cubic SnO2 (Pa-3) was studied in r²SCAN (remark: without LO-TO splitting), where its top zone-centre optical mode equals 656 1/cm. In experiments on SnO2 (rutile, P42/mnm), the highest zone-centre phonon is 779.2 cm⁻¹ (powder, Raman). CuSO4 (P2_1/m) was studied in r²SCAN+rVV10, where its average phonon frequency of the Cu atoms equals 185 1/cm, its average phonon frequency of the S atoms equals 652 1/cm and its average phonon frequency of the O atoms equals 506 1/cm. LiLaO2 (P2_1/c) was studied in r²SCAN, where its formation energy from the elements equals -3.04 eV atom⁻¹. Within r²SCAN+SOC, p-type carriers in NaCl-type PrN (remark: The undoped crystal's own electrons and holes change the coefficient by 10 μV/K or more up to 10¹⁹ per cm³ at 300 K, up to 10²⁰ at 600 K and up to 10²⁰ at 900 K, and the second set's often at heavier doping and lower temperature too. Those values, of which some even have their sign reversed, hang on the gap, and on giving electrons and holes the same relaxation time. r2SCAN usually makes a gap too narrow. In the DFT code and without spin-orbit coupling, HSE06 gives these bands a gap of 0.54 eV) is found to have a 900 K Seebeck coefficient when doped to 1e+18 carriers per cubic centimeter of -25 μV/K, a 900 K Seebeck coefficient when doped to 1e+19 carriers per cubic centimeter of -12 μV/K, a 900 K Seebeck coefficient when doped to 1e+20 carriers per cubic centimeter of 113 μV/K and a 900 K Seebeck coefficient when doped to 1e+21 carriers per cubic centimeter of 175 μV/K. N-type carriers in Ba4Nb2O9 (P6_3/m) was studied in HSE06+SOC, where its 300 K Seebeck coefficient when doped to 1e+18 carriers per cubic centimeter equals -602 μV/K, its 300 K Seebeck coefficient when doped to 1e+19 carriers per cubic centimeter equals -405 μV/K, its 300 K Seebeck coefficient when doped to 1e+20 carriers per cubic centimeter equals -212 μV/K and its 300 K Seebeck coefficient when doped to 1e+21 carriers per cubic centimeter equals -59 μV/K. P-type carriers in Li3YBi2 (P-3m1) was studied in HSE06+SOC, where its 300 K Seebeck coefficient when doped to 1e+18 carriers per cubic centimeter equals -18 μV/K, its 300 K Seebeck coefficient when doped to 1e+19 carriers per cubic centimeter equals -17 μV/K, its 300 K Seebeck coefficient when doped to 1e+20 carriers per cubic centimeter equals -3 μV/K and its 300 K Seebeck coefficient when doped to 1e+21 carriers per cubic centimeter equals 14 μV/K. Within r²SCAN+U and HSE06, GaMoF6 (R-3) is found to have a maximum polar-mode LO frequency ωLO of 648 1/cm. InP3O9 (Cc) (600 K) was studied in r²SCAN, where its a-axis lattice thermal conductivity of a single 100 nm grain equals 1.2 W/(m·K), its intragrain lattice thermal conductivity along b for a grain size of 100 nm equals 1.1 W/(m·K) and its κL along c in a single 100 nm grain equals 1.3 W/(m·K). Ba2N (R-3m) was studied in r²SCAN+rVV10, where its average on-site force constant of Ba equals 66 N/m and its average on-site force constant of N equals 49 N/m. Na2Fe(SO4)F3 (P2_1/m) was studied in r²SCAN+U, where its average on-site force constant of Na equals 45 N/m, its average on-site force constant of Fe equals 329 N/m, its average on-site force constant of S equals 1225 N/m, its average on-site force constant of O equals 361 N/m and its average on-site force constant of F equals 119 N/m. B2O3-II was studied in r²SCAN, where its upper bound on the polarization switching barrier equals 226 meV/atom, its potential-well depth of the polar phase (upper limit) equals 132 meV/atom, its upper bound on the theoretical polarization switching field equals 241 MV/cm and its nonpolar reference energy per atom above the polar state equals 132 meV/atom. Within r²SCAN, Co4MnS8 (C2/m) (at 600 K) (remark: metallic, and in good metals electrons carry most of the heat; the lattice part leaves out scattering by electrons, so may be too high) is found to have a lattice thermal conductivity κL in the a direction of 1.2 W/(m·K), a lattice thermal conductivity along the b axis of 6.5 W/(m·K) and a lattice part of the thermal conductivity along c of 4.6 W/(m·K). The Sn 3d core level of Ru3Sn7 (Im-3m) (reference: white tin, in space group 141) was studied in r²SCAN, where its binding energy relative to the Fermi level equals 484.69 eV, its BE shift equals -0.21 eV, its initial-state shift equals -0.40 eV and its screening contribution to ΔEB equals 0.19 eV. Electrons in Bi3O3(AsO4) (R3m) was studied in r²SCAN+SOC, where its 300 K Seebeck coefficient when doped to 1e+18 carriers per cubic centimeter equals -618 μV/K, its 300 K Seebeck coefficient when doped to 1e+19 carriers per cubic centimeter equals -421 μV/K, its 300 K Seebeck coefficient when doped to 1e+20 carriers per cubic centimeter equals -231 μV/K and its 300 K Seebeck coefficient when doped to 1e+21 carriers per cubic centimeter equals -68 μV/K. K5Te3 (I4/m) was studied in r²SCAN+rVV10, where its percentage change in lattice constant a for a volume change of 1% equals 0.31 and its % change in c per 1% change in cell volume equals 0.37. Within r²SCAN+SOC, Cs2Pd3Se4 (Fmmm) (remark: The undoped crystal's own electrons and holes change the coefficient by 10 μV/K or more up to 10¹⁸ per cm³ at 900 K, and the second set's often at heavier doping and lower temperature too. Those values hang on the gap, and on giving electrons and holes the same relaxation time. r2SCAN usually makes a gap too narrow. HSE06 gives these bands a gap of 1.80 eV) is found to have an intrinsic Seebeck coefficient along the a axis at 600 K of -547 μV/K, an intrinsic Seebeck coefficient along the a axis at 900 K of -399 μV/K, an intrinsic Seebeck coefficient along the b axis at 600 K of 5 μV/K, an intrinsic Seebeck coefficient along the b axis at 900 K of -86 μV/K, an undoped thermopower at 600 K with ∇T along c of -788 μV/K and an undoped thermopower at 900 K with ∇T along c of -608 μV/K. Within r²SCAN, spinel MnCr2S4 (Fd-3m) (at 300 K) is found to have a cubic anharmonic force as a percentage of the harmonic force at classical thermal displacements of 16, a percentage contribution of four-phonon processes to the scattering of heat-carrying phonons of 5 and a coherence contribution to lattice thermal conductivity in percent of 2. Bi2NiO6 (P42/mnm) (at 300 K) was studied in r²SCAN+U, where its κL equals 11 W/(m·K), its isotopically pure lattice thermal conductivity equals 11 W/(m·K), its lattice thermal conductivity κL for 100 nm grains equals 6.7 W/(m·K), its thermal diffusivity of the lattice equals 4.2 mm²/s, its CV equals 2.60 MJ/(m³ K) and its heat-capacity-weighted anharmonic phonon linewidth as a percentage of frequency equals 1.3. Within GGA-PBEsol, Ba3MnN3 (P63/m) is found to have a Drude plasma frequency for carriers of each spin separately of 1.1 eV, a single-spin density of states at the Fermi energy of 0.16 per eV per atom, an EPC constant λ (each spin) of 0.49 and a transport electron-phonon coupling constant for each spin channel of 0.57. Within r²SCAN+SOC, p-type carriers in NaZn(CO3)(OH) (Pc) is found to have a 900 K Seebeck coefficient when doped to 1e+18 carriers per cubic centimeter of 824 μV/K, a 900 K Seebeck coefficient when doped to 1e+19 carriers per cubic centimeter of 626 μV/K, a 900 K Seebeck coefficient when doped to 1e+20 carriers per cubic centimeter of 427 μV/K and a 900 K Seebeck coefficient when doped to 1e+21 carriers per cubic centimeter of 229 μV/K. Within r²SCAN, HfZr2Pd4Sb4 (I-42m) (remark: without LO-TO splitting) is found to have a top zone-centre optical mode of 219 1/cm. Sr5(BO3)3Br (C222_1) was studied in r²SCAN, where its maximum polar-mode LO frequency ωLO equals 1354 1/cm. Within r²SCAN+SOC, p-type carriers in ScIrF6 (R-3) (remark: The holes are so heavy that they may hop rather than move in bands, which the calculation assumes) is found to have a (PF/τ)_max (300 K) of 7.1 ×10¹⁰ W/(m K² s), a (PF/τ)_max (600 K) of 6.3 ×10¹⁰ W/(m K² s) and a (PF/τ)_max (900 K) of 4.8 ×10¹⁰ W/(m K² s). Within r²SCAN+SOC, LaCuS2 (P2_1/c) is found to have an intrinsic electrical conductivity divided by the relaxation time at 900 K of 0.00041 ×10¹⁸ per Ω m s. Within r²SCAN, Zn2NBr (Pna2_1) is found to have an average on-site force constant of Zn of 172 N/m, an average on-site force constant of N of 310 N/m and an average on-site force constant of Br of 46 N/m. Within r²SCAN, HfZr2Pt4Sb4 (I-42m) (at 600 K) is found to have a wavenumber below which modes carry 50% of the heat in a polycrystal with 100 nm grains of 53 1/cm and a wavenumber below which modes carry 90% of the heat in a polycrystal with 100 nm grains of 130 1/cm. Within r²SCAN, LiNbO3-type ZnSnO3 (R3c) is found to have an average on-site force constant of Zn of 151 N/m, an average on-site force constant of Sn of 409 N/m and an average on-site force constant of O of 213 N/m. rhombohedral KNbO3 (R3m) was studied in r²SCAN, where its average LO phonon energy equals 88 meV. Cd2TeSe (P3m1) was studied in r²SCAN+rVV10 and r²SCAN (remark: signs depend on the cell's orientation), where its piezoelectric tensor component e15 equals 0.11 C/m², its piezoelectric tensor component e22 equals -0.08 C/m², its piezoelectric tensor component e31 equals 0.11 C/m² and its piezoelectric tensor component e33 equals -0.24 C/m². FeTi2O2(PO4)2 (P2_1/c) (600 K) was studied in r²SCAN+U, where its median MFP of heat-carrying phonons equals 4.6 nm, its median group velocity of heat-carrying phonons equals 3.4 km/s and its median lifetime of heat-carrying phonons equals 1.4 ps. Within r²SCAN, CaGeN2 (I-42d) (remark: without LO-TO splitting) is found to have a top zone-centre optical mode of 785 1/cm. NaInS2 (R-3m) was studied in r²SCAN, where its rms displacement of Na along c at 298 K equals 0.123 Å, its square root of the mean-square displacement (MSD) of Na along an axis normal to c at 298 K equals 0.134 Å, its rms displacement of In along c at 298 K equals 0.106 Å, its square root of the mean-square displacement (MSD) of In along an axis normal to c at 298 K equals 0.086 Å, its rms displacement of S along c at 298 K equals 0.095 Å and its square root of the mean-square displacement (MSD) of S along an axis normal to c at 298 K equals 0.092 Å.